V5Fe (P4/mmm), on the lattice of Ta5Fe by DFT (r2SCAN) (remark: doubtful) → density of electronic states g(E) within roughly 0.2 eV on either side of the Fermi level 0.954 states/eV per atom, spin polarization P close to the Fermi level -10.93 %, maximum site-projected spin moment 3.004 Bohr magnetons
Ga2Ni3Mn (P-3m1), ε_biax = +1.5% in the (0001) plane by MS-PBEl → density of electronic states g(E) within roughly 0.2 eV on either side of the Fermi level 0.592 states/eV per atom, spin polarization P close to the Fermi level -26.02 %, maximum site-projected spin moment 3.748 Bohr magnetons
titanium(III) phosphide (TiP) (Fm-3m) by rSCAN → density of electronic states g(E) within roughly 0.2 eV on either side of the Fermi level 0.636 states/eV per atom, average v_F 5.368 10⁵ m/s
Au2Y (I4/mmm) by LDA (VWN) → density of electronic states g(E) within roughly 0.2 eV on either side of the Fermi level 0.361 states/eV per atom, average v_F 6.624 10⁵ m/s
copper dialuminide (CuAl2) (Immm) by DFT (PBEsol) → density of electronic states g(E) within roughly 0.2 eV on either side of the Fermi level 0.339 states/eV per atom, average v_F 10.81 10⁵ m/s, G_Hill 34.32 GPa, polycrystalline Young's modulus (Hill) 92.89 GPa, ν_VRH 0.353, polycrystalline longitudinal elastic wave velocity v_l 5.767 km s⁻¹ [experiment: CuAl2 (I4/mcm): shear modulus = 41.4 GPa (4.2 K, ultrasonic pulse-echo), Young's modulus = 110 GPa, Poisson's ratio = 0.34 (4.2 K, ultrasonic pulse-echo)]
TaNbCN (Pmm2) by DFT-LDA → density of electronic states g(E) within roughly 0.2 eV on either side of the Fermi level 0.501 states/eV per atom, average v_F 3.936 10⁵ m/s
Ta2Ti2CN (P-3m1) by hybrid DFT (HSE06) → density of electronic states g(E) within roughly 0.2 eV on either side of the Fermi level 0.350 states/eV per atom, G_Hill 162.8 GPa, polycrystalline Young's modulus (Hill) 399.6 GPa, elastic stiffness coefficient c11 518.0 GPa, elastic stiffness coefficient c12 117.3 GPa, elastic stiffness coefficient c13 103.0 GPa
Mo3Ta5 (Im-3m) by DFT-LDA → density of electronic states g(E) within roughly 0.2 eV on either side of the Fermi level 0.928 states/eV per atom
Cu4Pd3Ir (P4/mmm), same cell size and shape as IrPd3Zn4 by PBEsol+SOC → density of electronic states g(E) within roughly 0.2 eV on either side of the Fermi level 1.168 states/eV per atom
dipalladium silicide (Pd2Si) (Immm) by rVV10 → density of electronic states g(E) within roughly 0.2 eV on either side of the Fermi level 0.376 states/eV per atom, average v_F 7.537 10⁵ m/s
Sn3AuBa (I4mm) by r2SCAN+rVV10 → density of electronic states g(E) within roughly 0.2 eV on either side of the Fermi level 0.232 states/eV per atom
Hf4PtPd (P4/mmm), -2.4% uniaxial strain along [001] by DFT (PBEsol) → density of electronic states g(E) within roughly 0.2 eV on either side of the Fermi level 0.501 states/eV per atom, total energy per atom referenced to zero strain 3.375 meV atom⁻¹, uniaxial stress σ (positive in tension) -2.599 GPa
CdNi6Nb (P4/mmm) by hybrid DFT (HSE06) → density of electronic states g(E) within roughly 0.2 eV on either side of the Fermi level 0.431 states/eV per atom, G_Hill 80.96 GPa, polycrystalline Young's modulus (Hill) 212.0 GPa, elastic stiffness coefficient c11 257.8 GPa, elastic stiffness coefficient c12 158.5 GPa, elastic stiffness coefficient c13 144.7 GPa
AuNb7 (P4/mmm), under an applied pressure of 16 GPa by optPBE-vdW → density of electronic states g(E) within roughly 0.2 eV on either side of the Fermi level 0.860 states/eV per atom
AgSc2Mg (Fm-3m) by DFT (PBEsol) → density of electronic states g(E) within roughly 0.2 eV on either side of the Fermi level 1.089 states/eV per atom, average v_F 2.634 10⁵ m/s, Drude plasma energy ħω_p averaged over directions 3.912 eV, orientationally averaged ρλ figure of merit 11.29 10⁻¹⁶ Ω m²
In3Mo2Sb (Fmm2) by hybrid DFT (HSE06) → density of electronic states g(E) within roughly 0.2 eV on either side of the Fermi level 0.254 states/eV per atom, G_Hill 62.64 GPa, polycrystalline Young's modulus (Hill) 156.0 GPa, ν_VRH 0.245, polycrystalline longitudinal elastic wave velocity v_l 4.639 km s⁻¹, transverse elastic wave velocity in the polycrystal 2.695 km s⁻¹
GaPt4Ba (F-43m) by HSE12s+SOC → density of electronic states g(E) within roughly 0.2 eV on either side of the Fermi level 0.268 states/eV per atom
ZrAgGa2 (P4/mmm), +1.5% biaxial strain in the (001) plane by DFT (r2SCAN) → density of electronic states g(E) within roughly 0.2 eV on either side of the Fermi level 0.328 states/eV per atom, average v_F 6.821 10⁵ m/s, total energy per atom referenced to zero strain 4.373 meV atom⁻¹, mean in-plane stress (negative in compression) 2.491 GPa
W5Mo4 (I4/mmm), -1% biaxial strain in the (100) plane by DFT (PBEsol) → density of electronic states g(E) within roughly 0.2 eV on either side of the Fermi level 0.518 states/eV per atom, total energy per atom referenced to zero strain 5.852 meV atom⁻¹, mean in-plane stress (negative in compression) -6.071 GPa
InCu5 (C2/m) by WC → density of electronic states g(E) within roughly 0.2 eV on either side of the Fermi level 0.310 states/eV per atom
Au3Hf2Mg (P4/mmm) by mBEEF → density of electronic states g(E) within roughly 0.2 eV on either side of the Fermi level 0.724 states/eV per atom
GaNiY2 (P4/mmm) by HISS → density of electronic states g(E) within roughly 0.2 eV on either side of the Fermi level 0.400 states/eV per atom
VZrS3Te (P3m1), on the lattice of HfZrS3Te by BLYP+SOC → density of electronic states g(E) within roughly 0.2 eV on either side of the Fermi level 0.528 states/eV per atom, maximum site-projected spin moment 1.385 Bohr magnetons, largest magnitude of the atomic orbital moment μ_L 0.025 Bohr magnetons
AgCdScY (P4mm) by DFT (PBEsol) → density of electronic states g(E) within roughly 0.2 eV on either side of the Fermi level 0.988 states/eV per atom, average v_F 2.889 10⁵ m/s, Drude plasma energy ħω_p averaged over directions 3.725 eV, ħω_p,ab 4.131 eV, ħω_p,c 2.739 eV, orientationally averaged ρλ figure of merit 13.58 10⁻¹⁶ Ω m²